| crystal | symmetry | system | theory | remark | result | experimental value |
|---|---|---|---|---|---|---|
| AuAg7InGa | Pm | - | MACE-MPA-0 (machine-learned potential) | without LO-TO splitting | highest optical phonon frequency at Γ 149 cm-1 | - |
| Al2Ga3N3Sb2 | R3m, No. 160 | - | DFT (LDA) | - | E_f -0.34 eV per atom | - |
| γ-gallium selenide | R3m, No. 160 | - | DFT-HSE06 | - | calculated minimum direct band gap 1.544 eV | band gap 2.0 eV |
| lutetium arsenate (LuAsO4) | I41/amd, No. 141 | - | r2SCAN+rVV10 | - | calculated minimum direct band gap 4.385 eV | - |
| wurtzite ZnO | P63mc | +1.5% biaxial strain in the (11-20) plane | PET-OMAD-S (machine-learned potential) | - | strain energy per atom 2.918 meV/atom; mean in-plane stress σ∥ (positive = tensile) 2.703 GPa | - |
| calcium chloride (CaCl2) | P42/mnm, No. 136 | at 1.5 GPa | SCAN | - | calculated band-gap energy 5.93 eV | CaCl2 (Pnnm) at ambient pressure: band gap 10.5 eV (single crystal, XPS and quantum yield) |
| Ba3Pb2SnO9 | Cmmm, No. 65 | at 10 GPa | MS2 | doubtful | density of states N(E) averaged over approximately EF ± 0.4 eV 0.026 states/eV per atom | - |
| CsLiClI | R3m, No. 160 | - | PET-OMAD-S (machine-learned potential) | - | mean atomic volume 32.4 Å3/atom | - |
| LaTeCl | P63mc, No. 186 | - | PBE+D3(BJ) | - | C13 34.63 GPa; C33 65.95 GPa; C44 21.24 GPa; ν (Hill average) 0.327 | - |
| zinc blende indium arsenide | - | -2.4% (001) biaxial strain | GFN1-xTB (tight binding) | - | strain energy per atom 4.562 meV/atom; mean in-plane stress σ∥ (positive = tensile) -1.110 GPa | - |
| Ba3P2O8 | R-3m, No. 166 | - | PBE0@PBE | - | calculated band-gap energy 7.89 eV | - |
| lead metastannate (PbSnO3) | Cmcm, No. 63 | - | PBE+D3 | doubtful: it includes the strain energy of another functional's geometry | E_f -1.50 eV per atom | - |
| WMoTe4 | P-6m2, No. 187 | at 4 GPa | rev-vdW-DF2 | - | a-axis length 3.488 Å; unit-cell parameter c 13.51 Å; D_calc 9.222 g cm⁻³; average nearest-neighbor distance 2.721 Å; minimum distance from Mo to its nearest neighbors 2.717 Å; distance from Mo to its farthest first-shell neighbor 2.717 Å | - |
| HgCd2Te3 | P3m1 | - | DFT-PBEsol | without LO-TO splitting | highest optical phonon frequency at Γ 151 cm-1 | - |
| Sn2SSe3 | - | 2D sheet | HSE06@PBE | doubtful | electron affinity 5.24 eV | - |
| vanadium ditelluride (VTe2) | - | 2D sheet, lattice parameters set to MoTe2 values | RPBE | - | maximum site-projected spin moment 1.023 μB | - |